DFT results

rVV10 predicts that SeS [P1] (remark: doubtful: it relaxed to a cell whose proportions differ from the given one's by over 8%; without LO-TO splitting) has a top zone-centre optical mode of 392 cm-1.

vdW-DF3-opt1 predicts that SnSe2 [R-3m] (at 6 GPa) (remark: without LO-TO splitting) has a top zone-centre optical mode of 247 cm-1.

LC-ωPBE gives CuSiO3 [Pmma] (ε = +3% along [010], all other strain components zero) (remark: not the ground state) a theoretical Eg of 9.02 eV. When unstrained CuSiO3 (dehydrated dioptase, R-3) is measured, the band gap is 3.52 eV (powder, 300 K, UV-VIS reflectance).

DFT-r2SCAN gives ZnCdHgAsI3 [Pm] an atomic volume of 36.6 Å3/atom.

DFT-PBEsol predicts that RbBaF3 (rubidium barium fluoride) [R3c] has a wavenumber of the lowest-lying optical phonon at the Brillouin zone centre (negative if imaginary) of 74.07 cm-1, a ⟨ε∞⟩ of 2.150, an isotropically averaged refractive index n(λ → ∞) of 1.466 and a linear birefringence (e-ray index minus o-ray index) of -0.006.

DFT-r2SCAN gives SrAg5 intermetallic [F-43m] (under an applied pressure of 2 GPa) (remark: without LO-TO splitting) a top zone-centre optical mode of 227 cm-1.

DFT (LDA) gives Pd4Zn3Al intermetallic [I4/mmm] an atomic volume of 13.4 Å3/atom.

PET-OMAD-S (machine-learned potential) predicts that In3Ga2P2Sb3 [R3m] has an atomic volume of 28.4 Å3/atom.

DFT-r2SCAN predicts that NaLi2AuI4 (sodium lithium gold iodide) [I-42m] has a heat of formation of -1.13 eV/atom.

DFT-HSE06 predicts that ZrTiAu [I4mm] (remark: without LO-TO splitting) has a top zone-centre optical mode of 274 cm-1.

SCAN+rVV10 gives Zr3FeO [Pm-3m] (remark: not the ground state) a theoretical Eg of 0.00 eV.

DFT-PBEsol predicts that Hf2Zr4Ga3O3 (hafnium zirconium gallium oxide) [P1] has a heat of formation of -1.48 eV/atom.

DFT-HSE06 predicts that B3Al2As4Sb [R3m] has a theoretical direct band gap of 0.952 eV, a mh* (harmonic average over directions) of 0.296 m_e, a polycrystalline shear modulus in the Voigt-Reuss-Hill approximation of 68.50 GPa, an isotropic Young's modulus in the Voigt–Reuss–Hill (VRH) scheme of 166.8 GPa, a stiffness matrix element C11 of 193.9 GPa and a stiffness matrix element C12 of 44.43 GPa.

DFT-PBEsol gives MgCdZn2Se4 [P-42m] (remark: without LO-TO splitting) a top zone-centre optical mode of 296 cm-1.

PET-OMat-S (machine-learned potential) predicts that Cu2CdSiS2Te2 [C2] (+2% [001] uniaxial strain) (remark: without LO-TO splitting) has a top zone-centre optical mode of 438 cm-1.

DFT-r2SCAN predicts that SiGe [Pnnm] has a ρ_calc of 3.925 g/cc, a mean NN distance of 2.368 angstrom, an a of 6.456 angstrom, a unit-cell edge length b of 6.753 angstrom, a lattice parameter c of 3.910 angstrom and an avg. 1NN shell distance (Ge site) of 2.397 angstrom.

DFT-PBEsol predicts that OsB (osmium boride) [P-6m2] has a bulk modulus of 384 GPa. Measurements on OsB (P-6m2) find a bulk modulus of 431 GPa (powder).

MACE-MPA-0 (machine-learned potential) predicts that Sr2Ag2CoO2S2 [I4/mmm] has a polycrystalline shear modulus in the Voigt-Reuss-Hill approximation of 30.53 GPa, an isotropic Young's modulus in the Voigt–Reuss–Hill (VRH) scheme of 77.67 GPa, a stiffness matrix element C11 of 106.9 GPa, a stiffness matrix element C12 of 55.35 GPa, a stiffness matrix element C13 of 32.01 GPa and a stiffness matrix element C33 of 74.70 GPa.

r2SCAN+D3(BJ) gives wurtzite BN (-1% (11-20) biaxial strain) a theoretical Eg of 5.66 eV. When unstrained BN (phase not stated) is measured, the band gap is 6.4 eV (300 K, indirect).

MACE-MPA-0 (machine-learned potential) predicts that Ba4SbCl5 [Immm] has a heat of formation of -2.24 eV/atom.

DFT-HSE06 gives CaLa2GeO [P4/mmm] a theoretical Eg of 0.00 eV.

DFT (LDA) predicts that Cs2Na2HgAs2 (cesium sodium mercury arsenide) [R-3m] has a wavenumber of the lowest-lying optical phonon at the Brillouin zone centre (negative if imaginary) of 33.26 cm-1.

PET-OMAD-S (machine-learned potential) predicts that wurtzite InP [P63mc] (-3% biaxial strain in the (10-10) plane) has an E_strain of 16.79 meV atom⁻¹ and a direction-averaged in-plane stress σip (positive for tension) of -3.601 GPa.

DFT-HSE06 predicts that chalcopyrite CuBTe2 has a theoretical direct band gap of 1.869 eV.